Simulation summary

| compound | space group | case | method | atomic volume [Å3/atom] | measured |
|---|---|---|---|---|---|
| In₄AlP₃As₂ | Imm2 | - | r²SCAN | 25.5 | - |
| Rh₂ZnNiBi₈ | I4/mmm | - | GGA-PBEsol | 24.9 | - |
| GeSi₉C₂ | P3m1 | - | rev-vdW-DF2 | 18.2 | - |
| KNa₂P | Pmmn | - | PET-OMat-S (machine-learned potential) | 28.8 | - |
| CsCrTe₂ | R3m | (0001) biaxial strain, ε = -0.5% | MACE-MPA-0 (machine-learned potential) | 33.4 | - |
| TlRbK₂Cl₄ | P2/m | - | HSE | 33.8 | - |
| VS | P63mc | spins parallel | WC | 19.1 | VS (P63/mmc): volume 14.21 Å³/atom (diffraction) |
| Ca5Ga2As4 | Cmce | - | PET-OMat-S (machine-learned potential) | 29.9 | - |